DFT-r2SCAN gives ScCsRb2F6 [I4/m] a conduction-band effective mass of 0.52 m0.
DFT (LDA) predicts that Zn3CuO4 [C2/m] has a mean density of states in a window of roughly ±0.2 eV centred on E_F of 0.172 states/eV per atom, a spin polarisation in the vicinity of the Fermi level of 0.38 % and a maximum local spin moment of 0.492 μB.
DFT-PBEsol gives Pb2ZnS2Se [Cm] a calculated E_g of 0.58 eV.
DFT-r2SCAN gives Mo2GaLiO8 [P-1] (-2.4% biaxial strain in the (010) plane) (remark: doubtful: two programs disagree under PBEsol) a calculated E_g of 3.69 eV.
DFT-PBE predicts that InBPAs [P3m1] has an average volume per atom of 19.3 A^3/atom.
PBE+D3 gives α-sodium metaaluminate (+1% uniaxial strain along [1-100], other dimensions held) (remark: doubtful) a hole effective mass (harmonic mean over directions) of 2.412 m0.
DFT-PBEsol gives Ru5Co2MnNi2 [P4/mmm] an average volume per atom of 12.1 A^3/atom.
PET-OMat-S (machine-learned potential) gives hexagonal La2O3 [P-3m1] an average volume per atom of 16.6 A^3/atom. Experiment gives La2O3 (Ia-3) a volume of 18.62 Å³/atom (diffraction).
DFT-PBEsol predicts that AlCu2Co2 [Imm2] has a maximum distance from Co to its first-shell neighbors of 2.723 Å.
DFT (LDA) predicts that SnReSe4 [P-3m1] (at 2 GPa) has a net magnetic moment μ of 0.13 μB per atom.
DFT-PBE predicts that 6H-SiC [P63mc] (+3.6% shear strain between [11-20] and [0001]) has a conduction-band effective mass of 0.50 m0. When unstrained SiC (6H, P63mc) is measured, the electron mass is 0.69 m_e.
DFT-PBE predicts that CuNiCo [Imm2] has a net magnetic moment μ of 0.76 μB per atom.
PBE+U predicts that NiMnLi2O3 [P2_12_12_1] has a net magnetic moment μ of 0.00 μB per atom.
PBE0@PBE predicts that GeSi2N4 [Pm] (-0.8% biaxial strain in the (001) plane) has a calculated E_g of 5.86 eV.
DFT (LDA) gives hcp iridium (at 20 GPa) (remark: without LO-TO splitting) a top zone-centre optical mode of 237 cm-1.
PBE+D3 predicts that In2Si2O7 [C2/m] has a calculated lowest direct band-gap energy E_dir of 2.643 eV.